DFT results

## Cu4AlP2 (copper aluminum phosphide) [P3m1, trigonal]
r²SCAN+rVV10 results
cell volume per atom: 14 Å^3/atom

## Mn-Ni compound Mn3Ni [I4/mmm, tetragonal]
r²SCAN results
net magnetization: 1.0 Bohr magnetons per atom

## TiV2S7 (titanium vanadium sulfide) [P-1, triclinic]
HSE06+D3 results
heat of formation: -1.1 eV/atom

## Zr(CO3)2 [Fdd2, orthorhombic]
r²SCAN+rVV10 results
cell volume per atom: 12 Å^3/atom

## Ag4RuO5 (silver ruthenium oxide) [P-1, triclinic]
r²SCAN results
highest magnetic moment on any atom: 1.30 μB
saturation magnetization: 0.00 T
energy by which FM order is favored over the best competing order: -64 meV per magnetic atom

## FePd2Ge3 (iron palladium germanide) [Pnma, orthorhombic]
r²SCAN results
highest magnetic moment on any atom: 2.01 μB
saturation magnetization: 0.00 T
abs(P(E_F)): 0.00 %
energy by which FM order is favored over the best competing order: -70.8 meV per magnetic atom

## Mg-Mn-Ni compound Mg3MnNi4 [Im-3m, cubic]
r²SCAN results
heat of formation: -0.1 eV/atom

## Cu5InO4 (copper indium oxide) [I222, orthorhombic]
r²SCAN results
cell volume per atom: 14 Å^3/atom

## MnRhTe (manganese rhodium telluride) [F-43m, cubic]
r²SCAN results
cell volume per atom: 19 Å^3/atom

## Zr-Fe-Rh compound Zr2FeRh [Fm-3m, cubic]
r²SCAN results
modulus of rigidity (G): 54 GPa
Young's modulus: 143 GPa

## RaRhCuH6 (radium rhodium copper hydride) [Pbcm, orthorhombic]
r²SCAN results
crystallographic density D_x: 6.39 g/cc
decomposition energy (negative if stable): -9 meV/atom
cohesive energy (E_coh): 3.12 eV/atom

## Ba2GeS4 [Pnma]
r²SCAN results
crystallographic density D_x: 4.10 g/cc
decomposition energy (negative if stable): 18 meV/atom
cohesive energy (E_coh): 4.52 eV/atom
expt.: density = 4.185 g/cm³ (orthorhombic, calculated from X-ray cell)

## Ba2LaPaO6 (barium lanthanum protactinium oxide) [Fm-3m, cubic]
r²SCAN results
computed E_g: 3.8 eV

## WAl2As4 (tungsten aluminum arsenide) [I-4, tetragonal]
r²SCAN+rVV10 results
heat of formation: 0.1 eV/atom

## Hf4S5 (hafnium sulfide) [Pmn21, orthorhombic]
r²SCAN+rVV10 results
cell volume per atom: 18 Å^3/atom

## FeMoF6 (iron molybdenum fluoride) [R-3, rhombohedral]
r²SCAN+U results
modulus of rigidity (G): 29 GPa
Young's modulus: 65 GPa

## GeAs2S [R3m, rhombohedral]
HSE06 results
computed E_g: 0.0 eV

## Gd2Mg2O5 [Cmcm]
r²SCAN results
cell volume per atom: 12 Å^3/atom

## Nb3InBi [I4mm]
r²SCAN+rVV10 results
heat of formation: 0.1 eV/atom

## LiScGeS4 [Pnma, orthorhombic]
HSE06 results
computed minimum direct energy gap: 2.47 eV

## CuCoScF7 (copper cobalt scandium fluoride) [P-1, triclinic]
r²SCAN+U results
heat of formation: -2.9 eV/atom

## CoWO3(SeO4) [P-1, triclinic]
r²SCAN+U+rVV10 results
heat of formation: -1.4 eV/atom

## Na4LiMnOF5 [R3m, rhombohedral]
r²SCAN+U results
computed E_g: 2.0 eV

## MgTe (magnesium telluride) [P63/mmc, hexagonal]
HSE06 results
computed minimum direct energy gap: 2.18 eV
expt.: MgTe (F-43m): band gap = 3.6 eV